DFT results

compound, space group, functional, remark, enthalpy of formation [eV/atom], observed
AlInN4Sc2, Cmmm, PBEsol, -, -1.25, -
P2RuSc6, P-62m, HSE06, -, -0.93, -
Br2I4InRb2Sc, P-1, MS2, doubtful: it includes the strain energy of another functional's geometry, -1.46, -
S6TaTiV, P3m1, PET-OMat-S (machine-learned potential), doubtful: it includes the strain energy of another functional's geometry, -1.04, -
BaCu4La, P6/mmm, r2SCAN, -, -0.10, -
AgGaS2, Cc, LDA, -, -0.58, "AgGaS2 (I-42d): formation enthalpy = -302.8 kJ/mol (298 K, EMF)"
AlAsGa4Sb4, R3m, TPSS, doubtful: it includes the strain energy of another functional's geometry, -0.15, -
O4PdTe, C2/c, r2SCAN, -, -0.65, -
HfSe2Te2Ti, Pm, BEEF-vdW, -, -0.97, -
F2N2Zn, C2/m, rVV10, -, -1.41, -
InMo3, P4/mmm, HSE06, doubtful: it includes the strain energy of another functional's geometry, 0.27, -
S5Se3V4, Cm, r2SCAN+D3(BJ), -, -1.00, -
W2MnRu, Fm-3m, RPA@PBEsol, doubtful: it includes the strain energy of another functional's geometry, 0.29, -
AlKSi, P63/mmc, PBEsol, -, -0.02, -
CaKO2Rb, I4mm, PBEsol, -, -1.32, -
Au4In7Sn, P-43m, AM05, -, -0.24, -
Cs2F6Pd, P-3m1, SevenNet-l3i5 (machine-learned potential), -, -2.15, -
C2La5SiSnY, Immm, HSE06, -, -0.49, -
AlF6La, R-3, SevenNet-l3i5 (machine-learned potential), -, -3.88, -
rhombohedral CoLaO3, -, r2SCAN, -, -2.55, "formation enthalpy = -1232 kJ/mol, or -2.554 eV/atom (powder, 298.15 K, acid solution calorimetry)"
CdMgS4Zn2, Amm2, r2SCAN+D3(BJ)-ATM, -, -1.14, -
IrSnTa, F-43m, HSE06, -, -0.73, -
Al2As3Ga2P, Pmm2, r2SCAN+SOC, -, -0.56, -
GaInN4Sc2, Amm2, r2SCAN, -, -1.05, -